Simulation summary

[DFT (PBE)] KLaPt2Sb2 (potassium lanthanum platinum antimonide) (space group Pmm2), -1% biaxial strain in the (001) plane: volume = 26.8 A^3/atom
[mBJ] Sc2InAlO6 (scandium indium aluminum oxide) (space group R3), -2% biaxial strain in the (0001) plane: average electron effective mass = 2.62 m_e
[DFT (r2SCAN)] LaBiFe2O6 (space group R3), +1.6% biaxial strain in the (0001) plane: volume = 12.7 A^3/atom
[PET-OMat-S+D3(BJ) (machine-learned potential)] GeSi2O6 (space group C222), at 2 GPa: volume = 14.4 A^3/atom
[DFT (PBEsol)] tetragonal germania, +1.5% uniaxial strain along [001], other dimensions held: average nearest-neighbour interatomic distance = 1.901 Å, distance from oxygen to the closest atom in its first coordination shell = 1.901 Å, maximum first-shell O–neighbour separation r_max = 1.918 Å
[DFT (r2SCAN)] Ga4P3As (space group Amm2): ε(0) = 11.8
[hybrid DFT (HSE06)] Zn2SeTe (space group P3m1): computed minimum direct band gap = 1.377 eV [lab value: ZnSe0.5Te0.5 (alloy, F-43m): band gap 2.3 eV]
[DFT (PBE)] YInN2 (space group R-3m): E_f = -0.91 eV per atom
[PBE+U] CsBe3CoF9 (cesium beryllium cobalt fluoride) (space group P-6c2): E_f = -3.27 eV per atom
[DFT (PBEsol)] Cu2GaAlO4 (copper gallium aluminum oxide) (space group P-3m1) (remark: doubtful): direction-averaged hole mass m_h (harmonic mean) = 3.923 m_e
[SCAN] barium orthotitanate (Ba2TiO4) (space group I4/mmm): volume = 15.4 A^3/atom [lab value: Ba2TiO4 (P21/c): volume 17.65 Å³/atom (diffraction)]
[PET-OMAD-S (machine-learned potential)] InAl4GaN6 (space group P3m1): E_f = -1.04 eV per atom
[PET-OMat-S (machine-learned potential)] La2ScAlO6 (lanthanum scandium aluminum oxide) (space group R-3), -0.5% uniaxial strain along [1-100]: volume = 12.3 A^3/atom
[HSEsol] BaCaHf2O6 (space group P4/mmm): computed bandgap energy = 5.19 eV
[DFT (PBE)] K2TaNbO6 (potassium tantalum niobium oxide) (space group P4mm), -1.5% uniaxial strain along [100]: E_strain = 3.027 meV/atom, tension-positive uniaxial stress = -4.721 GPa
[DFT (r2SCAN)] Ba3Al2Sn2 intermetallic (space group Immm): E_f = -0.64 eV per atom
[DFT (PBE)] MnSb2Se2Te2, two-dimensional crystal: average nearest-neighbour interatomic distance = 2.843 Å, thickness between the outermost atoms = 10.41 Å, unit-cell edge length a = 4.157 Å, mean Sb-site bond distance (CN = 3) = 2.812 Å
[rVV10] Mo2S2SeTe (space group P3m1), +1% biaxial strain in the (0001) plane, other dimensions held: E_strain = 2.707 meV/atom, ⟨σ_∥⟩ (tension positive) = 2.011 GPa
[DFT (PBE)] Pt3Se4Te2 (space group P-3m1) (remark: doubtful): density of states within about 0.2 eV of the Fermi energy = 0.282 states/eV per atom
[PBE+U] Rb2K2Cr2O5 (rubidium potassium chromium oxide) (space group P21/c): E_f = -1.77 eV per atom
[LDA (VWN)] MoWSe2Te2 (space group P-6m2): computed minimum direct band gap = 0.897 eV
[rev-vdW-DF2] zirconium(IV) sulfide (ZrS2) (space group Pca21), +1.5% uniaxial strain along [100]: average electron effective mass = 0.80 m_e
[DFT (PBE)] Au4V2O7 (space group P-3m1): softest optical mode frequency at q = 0 (negative if unstable) = -253.5 1/cm
[hybrid DFT (HSE06)] chalcopyrite silver aluminium selenide (space group I-42d): computed minimum direct band gap = 2.176 eV [lab value: band gap 2.55 eV]
[PET-OMat-S (machine-learned potential)] AsMn2SbO6 (space group R3m), +3% biaxial strain in the (0001) plane: volume = 14.3 A^3/atom
[PET-MAD-S 1.6 (machine-learned potential)] Ga2NP (space group P3m1), +2.4% uniaxial strain along [0001]: volume = 15.8 A^3/atom
[WC] TaNb3P4 (tantalum niobium phosphide) (space group C2): volume = 15.7 A^3/atom
[SevenNet-l3i5 (machine-learned potential)] Nb2AlCN2 (space group I4mm): bulk modulus B_0 = 273 GPa
[MACE-MPA-0 (machine-learned potential)] Sn3SiO8 (space group R-3): bulk modulus B_0 = 233 GPa
[SevenNet-l3i5 (machine-learned potential)] Al5P2As3 (space group R3m): softest optical mode frequency at q = 0 (negative if unstable) = 51.97 1/cm
[rSCAN] AgAl3 intermetallic (space group P63/mmc): computed bandgap energy = 0.00 eV
[WC] Ta10Ge3Si3 (space group Fmm2) (remark: doubtful: it includes the strain energy of another functional's geometry): E_f = -0.50 eV per atom